First-principles data

MACE-MPA-0+D3(BJ) (machine-learned potential) predicts that GeC (P63/mmc) (at 2 GPa) (remark: without LO-TO splitting) has a highest Γ-point phonon frequency of 763 cm-1.
SevenNet-0 (machine-learned potential) gives tetragonal Pb2HgF6 (I4/mmm) (remark: without LO-TO splitting) a highest Γ-point phonon frequency of 384 cm-1.
SevenNet-0 (machine-learned potential) predicts that tetragonal BaAg2Se2 (I4/mmm) (-1% biaxial strain in the (001) plane) (remark: without LO-TO splitting) has a highest Γ-point phonon frequency of 149 cm-1.
MACE-MPA-0 (machine-learned potential) predicts that trigonal ordered AlP0.5As0.5 (P3m1) (+2% biaxial strain in the (0001) plane) (remark: without LO-TO splitting) has a highest Γ-point phonon frequency of 372 cm-1.
SevenNet-0+D3(BJ) (machine-learned potential) gives tetragonal ordered HgCl0.5I0.5 (I4mm) (+2% uniaxial strain along [110]) (remark: without LO-TO splitting) a highest Γ-point phonon frequency of 233 cm-1.
MACE-MPA-0 (machine-learned potential) predicts that rhombohedral Cs4BiVCl12 (R-3m) (remark: without LO-TO splitting) has a highest Γ-point phonon frequency of 334 cm-1.
DFT-PBEsol predicts that antifluorite magnesium germanide (Fm-3m) (remark: without LO-TO splitting) has a highest Γ-point phonon frequency of 254 cm-1.
GFN1-xTB (tight binding) predicts that gallium(III) arsenide (GaAs) (+1.5% biaxial strain in the (001) plane) (remark: without LO-TO splitting) has a highest Γ-point phonon frequency of 208 cm-1. In the lab, unstrained GaAs (F-43m) shows a highest zone-centre phonon of 268.2 cm⁻¹ (far-infrared ellipsometry).
DFT-r2SCAN gives orthorhombic B3PAs2 (Imm2) (remark: without LO-TO splitting) a highest Γ-point phonon frequency of 780 cm-1.
PET-MAD-S 1.6+D3(BJ) (machine-learned potential) gives InGa3Se3S (P3m1) (+4.5% uniaxial strain along [1-100], other dimensions held) (remark: without LO-TO splitting) a highest Γ-point phonon frequency of 299 cm-1.
MACE-MPA-0 (machine-learned potential) gives NaCl-type silver(I) chloride (remark: without LO-TO splitting) a highest Γ-point phonon frequency of 87 cm-1. When it is measured, the highest zone-centre phonon is 105 cm⁻¹ (290 K, far-infrared reflection).
DFT-PBE predicts that 3C-silicon carbide (at 2 GPa) (remark: without LO-TO splitting) has a highest Γ-point phonon frequency of 783 cm-1. When SiC (3C (zinc blende), F-43m) at ambient pressure is measured, the highest zone-centre phonon is 797.5 cm⁻¹ (292 K, FTIR reflectance).
DFT-r2SCAN gives rock-salt ZrN (Fm-3m) (+1.5% biaxial strain in the (110) plane) (remark: without LO-TO splitting) a highest Γ-point phonon frequency of 481 cm-1.
PET-OMat-S (machine-learned potential) gives trigonal Sc2NAs (P3m1) (remark: without LO-TO splitting) a highest Γ-point phonon frequency of 515 cm-1.
DFT-PBE gives tetragonal ordered Cd0.5Zn0.5Te (P-4m2) (-3% biaxial strain in the (001) plane) (remark: without LO-TO splitting) a highest Γ-point phonon frequency of 173 cm-1.
PET-OMAD-S+D3(BJ) (machine-learned potential) predicts that hexagonal AlBNP (P-6m2) (on the lattice of AlBNAs) (remark: without LO-TO splitting) has a highest Γ-point phonon frequency of 898 cm-1.